First-principles data

According to DFT-r2SCAN, monoclinic ordered NbAs0.5P0.5 [#8] has a DOS within ~0.4 eV of E_F of 0.249 states/eV per atom.
At the DFT-HSE06 level, monoclinic CdSbSe2Cl [#12] (with the lattice vectors of CdSbS2Cl) shows a B_0 of 45 GPa.
According to DFT-HSE06, tetragonal Li2BaSnO4 [#121] has a mean atomic volume of 14 Å³ per atom.
According to DFT-PBEsol, cubic ZnAg [#227] has a mean atomic volume of 15 Å³ per atom. Experimentally, ZnAg (Pm-3m) has a volume of 15.72 Å³/atom (diffraction).